Calculated properties

Q: What does LDA give for VSnS3Se (space group Pm) (on the lattice of TaSnS3Se)?
A: The calculated electronic band gap is 0.00 eV.

Task: estimate the rigid-ion Morse (force field) result for tetragonal Mg2GeO4 (space group I-42d, No. 122).
Answer: Hill shear modulus 31.61 GPa, Hill-averaged Young's modulus 86.08 GPa, elastic tensor component C11 118.2 GPa, elastic tensor component C12 80.81 GPa, elastic tensor component C13 110.4 GPa and elastic tensor component C33 160.8 GPa
When Mg2GeO4 (spinel, Fd-3m) is measured, the shear modulus is 110 GPa (single crystal, 298 K).

Q: What does PET-MAD-S 1.6+D3(BJ) (machine-learned potential) give for tetragonal Ca3AsBrCl2 (space group P4/mmm, No. 123) (lattice parameters set to Ca3PBrCl2 values)?
A: The Hill shear modulus is 29.99 GPa, the Hill-averaged Young's modulus is 73.57 GPa, the elastic tensor component C11 is 108.3 GPa, the elastic tensor component C12 is 10.68 GPa, the elastic tensor component C13 is 12.30 GPa and the elastic tensor component C33 is 116.5 GPa.

Q: What does GLLB-SC give for rhombohedral HfSeBr2 (space group R3m, No. 160)?
A: The m_h* (harmonic average over directions) is 2.884 m_0.

Q: What does MACE-MPA-0 (machine-learned potential) give for monoclinic AgInOS (space group P2_1/c, No. 14) (remark: doubtful)?
A: The compression modulus is 47 GPa.

Q: What does r2SCAN give for orthorhombic Si2CSn (space group Pmm2, No. 25) (at 1.5 gigapascals) (remark: doubtful: the average over energy may be far from the value at the Fermi level itself, and can even change the other way)?
A: The N(E) within ~0.2 eV of E_F is 0.380 states/eV per atom.

Q: What does PBEsol give for hexagonal Lu3NiAl3Ge2 (space group P-62m, No. 189)?
A: The N(E) within ~0.2 eV of E_F is 0.449 states/eV per atom.

Q: What does PBEsol give for orthorhombic MnPt5 (space group Amm2, No. 38)?
A: The E_form is -0.13 eV atom⁻¹.

Q: What does PBEsol give for monoclinic Ga2Si2O7 (space group C2/m, No. 12)?
A: The polycrystalline transverse sound velocity is 3.690 km s⁻¹ and the θ_D from the mean sound velocity is 565.8 K.

Q: What does HSE06 give for monoclinic Nb2Se3 (space group P2_1/m, No. 11) (under biaxial strain of +2.4% in the (100) plane)?
A: The N(E) within ~0.2 eV of E_F is 0.326 states/eV per atom, the energy relative to the unstrained structure is 12.38 meV/atom and the average in-plane stress (tensile positive) is 3.743 GPa.

Q: What does rVV10 give for monoclinic GeWS2Se2 (space group C2/m, No. 12) (remark: without LO-TO splitting)?
A: The top zone-centre optical mode is 329 1/cm.

Q: What does MACE-MPA-0 (machine-learned potential) give for tetragonal Fe14CoPt (space group I4/mmm, No. 139)?
A: The E_form is -0.02 eV atom⁻¹.

Q: What does PBEsol give for orthorhombic Ba3Sn2O7 (space group Cmmm, No. 65)?
A: The CBM effective mass is 0.30 m_0.

Task: estimate the r2SCAN result for tetragonal PbTaNO2 (space group P4/mmm, No. 123).
Answer: cell parameter a 4.019 angstrom, lattice constant c 4.139 angstrom, density ρ 10.79 g/cm³ and mean nearest-neighbour (NN) spacing 2.188 angstrom

Q: What does r2SCAN give for orthorhombic ZrIrCo (space group Imma, No. 74) (under biaxial strain of -0.5% in the (010) plane)?
A: The N(E) within ~0.2 eV of E_F is 1.083 states/eV per atom, the energy relative to the unstrained structure is 1.106 meV/atom and the average in-plane stress (tensile positive) is -2.252 GPa.

Task: estimate the r2SCAN result for orthorhombic Fe2Co4Si3Ge (space group Pmm2, No. 25) (-1% [001] uniaxial strain).
Answer: magnetic moment per atom 0.61 μB per atom

Q: What does LDA give for Sr4Bi2O (space group I4/mmm) (remark: doubtful: it includes the strain energy of another functional's geometry)?
A: The E_form is -1.63 eV atom⁻¹.

Task: estimate the WC result for rhombohedral BiAlO3 (space group R-3c, No. 167).
Answer: E_form -2.21 eV atom⁻¹

Task: estimate the vdW-DF3-opt2 result for monoclinic C4H10N2S4 (space group P2_1/c, No. 14) (at 8 gigapascals).
Answer: calculated electronic band gap 0.00 eV

Task: estimate the PBEsol result for Cr3Au5 (space group Cmmm) (at 4 GPa) (remark: not the ground state).
Answer: cell volume per atom 15.9 Å³/atom

Task: estimate the r2SCAN result for tetragonal Ni9ZnSb2 (space group I4/mmm, No. 139) (I4/mmm atomic arrangement with 67% mixed pairs).
Answer: N(E) within ~0.4 eV of E_F 0.822 states/eV per atom and total energy with respect to the P4/mmm-ordered phase 7.770 meV/atom

Task: estimate the HSE06 result for orthorhombic Sc3GaAlSb5 (space group Imm2, No. 44).
Answer: calculated smallest direct gap 1.281 eV

Task: estimate the PBEsol+DMFT result for cubic Mn2FeAs (space group F-43m, No. 216) (under uniaxial strain of +1% in the [111] direction, other dimensions fixed).
Answer: highest long-lived on-site d-electron moment in the paramagnetic (PM) phase 2.811 μB and largest instantaneous d-shell magnetic moment 3.107 μB

Task: estimate the PBEsol result for tetragonal CrPd8 (space group I4/mmm, No. 139) (FM state).
Answer: polycrystalline transverse sound velocity 2.362 km s⁻¹ and θ_D from the mean sound velocity 325.7 K

Q: What does N12 give for monoclinic Sn3Pb3S2Te4 (space group Pm, No. 6)?
A: The cell volume per atom is 30.8 Å³/atom.

Task: estimate the OFR2 result for In5AsAlP7 (space group R3m) (-3% biaxial strain in the (0001) plane, other dimensions held).
Answer: N(E) within ~0.4 eV of E_F 0.169 states/eV per atom

Q: What does r2SCAN+rVV10 give for trigonal InSbSSe2 (space group P3m1, No. 156) (under uniaxial strain of +1% in the [11-20] direction, other dimensions fixed)?
A: The median energy of optical excitations is 3.413 eV.

Q: What does HSE06+D3(BJ) give for C12H16Cl4N2O6Pt (space group P-1) (at 8 GPa) (remark: doubtful: the cell isn't fully relaxed)?
A: The softest optical mode frequency at q = 0 (negative if unstable) is 65.13 1/cm.

Task: estimate the PBEsol result for tetragonal FePdAs (space group P4/nmm, No. 129).
Answer: N(E) within ~0.2 eV of E_F 0.937 states/eV per atom, spin polarization ratio near the Fermi energy -79.58 % and max. atomic spin moment m_s 1.060 μB

Q: What does PBEsol give for alpha-cristobalite SiO2?
A: The cell volume per atom is 14.9 Å³/atom.
As measured, it has a volume of 14.27 Å³/atom (diffraction).

Q: What does HSE06 give for trigonal Hg2Mg4S3Se3 (space group P3m1, No. 156)?
A: The E_form is -1.05 eV atom⁻¹.

Q: What does SCAN give for rhombohedral TiMoN2 (space group R-3m, No. 166) (remark: doubtful: it includes the strain energy of another functional's geometry)?
A: The E_form is -1.09 eV atom⁻¹.